We ran LDA on Pt and found that its cell volume per atom is 14.7 Å^3/atom. When Pt (Fm-3m) is measured, the volume is 15.09 Å³/atom (diffraction).

We ran r2SCAN on Pb2SSe in R-3m (started as R-3m) and found that its cell volume per atom is 28.0 Å^3/atom.

When Mo₄GaSe₈ in F4̄3m, cubic ((110)-plane biaxial strain: +2.4%) is calculated with MACE-MPA-0 (machine-learned potential), the cell volume per atom is 21.6 Å^3/atom. Measurements on unstrained Mo4GaSe8 (F-43m) find a volume of 20.17 Å³/atom (100 K, diffraction).

When PtNi3Ge4 in Pm (+0.75% biaxial strain in the (100) plane) is calculated with MACE-MPA-0 (machine-learned potential), the cell volume per atom is 14.7 Å^3/atom.

When CdB₂I₈ in P3̄m1, trigonal is calculated with PBE+D3(BJ), the cell volume per atom is 40.4 Å^3/atom.

When ordered YScAl₀.₅In₁.₅N₄ in P2, monoclinic (uniaxial strain ε = +1.5% along [001]) is calculated with CHGNet 0.3.0 (machine-learned potential), the cell volume per atom is 12.9 Å^3/atom.

When ordered Sn₀.₂₅Ge₀.₇₅O₂ in Pmmm, orthorhombic ((001)-plane biaxial strain: -3%) is calculated with PBE, the cell volume per atom is 10.0 Å^3/atom.

When HfWN₂ in Imm2, orthorhombic is calculated with PET-OMat-S (machine-learned potential), the cell volume per atom is 11.1 Å^3/atom.